BLYP predicts that Bi-I has a unit-cell parameter a of 4.633 Å and a cell length c of 13.793 Å. In the lab, Bi (R-3m) shows a = 4.546, c = 11.862 Å (diffraction).
B3LYP predicts that hcp Re (P6$_3$/mmc) has a unit-cell parameter a of 2.783 Å and a cell length c of 4.488 Å. When it is measured, a = 2.76, c = 4.46 Å (hexagonal).